compound  symmetry  system  theory  remark  result  experiment
Tl2SeBr6  I4/m  -  DSH  -  computed largest energy gap near the Fermi level 3.233 eV; computed E_LUMO − E_HOMO 3.233 eV  -
orthorhombic AgCNS  -  -  r2SCAN meta-GGA  -  computed largest energy gap near the Fermi level 2.741 eV; computed E_LUMO − E_HOMO 2.741 eV  AgCNS (C2/c): band gap 3.4 eV (powder, nanostructure, diffuse reflectance)
KGaSb4  Pnma  Zn substituting for Ga, 1 in 8  HSE06 hybrid DFT  doubtful  computed largest energy gap near the Fermi level 0.765 eV  -
ordered Ga0.625Al0.375P  Pm  -  HSE06 hybrid DFT  -  computed largest energy gap near the Fermi level 2.237 eV; computed E_LUMO − E_HOMO 2.237 eV  -
Rb2I2Cl11F  P1  close pair  PBE0  doubtful: the cells may differ in a second way, such as a distortion that only some of them made, so their differences needn't come from the stated change  computed largest energy gap near the Fermi level 3.167 eV; computed E_LUMO − E_HOMO 3.167 eV  -
ZrMo2O8 (zirconium molybdate)  C2/m  substitutional Ta impurity at the Zr site (Ta_Zr), 1 in 4  HSE06 hybrid DFT  -  computed largest energy gap near the Fermi level 4.039 eV; computed E_LUMO − E_HOMO 0.000 eV  -
Ga3Al3B2P8  R3m  -  HSEsol  -  computed largest energy gap near the Fermi level 1.491 eV; computed E_LUMO − E_HOMO 1.491 eV  -
HfZrSSe3  -  sheet  r2SCAN meta-GGA  -  computed largest energy gap near the Fermi level 1.029 eV; computed E_LUMO − E_HOMO 1.029 eV  -
ordered MoS0.5Te1.5  -  substitutional As impurity at the Te site (As_Te) (site 2 of 3) in a sheet, 1 in 18  HSE06 hybrid DFT  -  computed largest energy gap near the Fermi level 1.280 eV; computed E_LUMO − E_HOMO 0.000 eV  -
ordered YSc2.5Ga0.5N4  C222  -  HSE06 hybrid DFT  -  computed largest energy gap near the Fermi level 1.366 eV; computed E_LUMO − E_HOMO 1.366 eV  -
HfS3 (hafnium trisulfide)  P21/m  substitutional Ce impurity at the Hf site (Ce_Hf), 1 in 12  r²SCANh  -  computed largest energy gap near the Fermi level 1.963 eV; computed E_LUMO − E_HOMO 1.963 eV  undoped HfS3 (ZrSe3 type, P21/m): optical gap 1.95 eV (diffuse reflectance spectroscopy)
Pt3TeS2Se3  -  substitutional As impurity at the Se site (As_Se) (site 3 of 3) in a sheet, 1 in 9  HSE06 hybrid DFT  -  computed largest energy gap near the Fermi level 1.363 eV; computed E_LUMO − E_HOMO 0.000 eV  -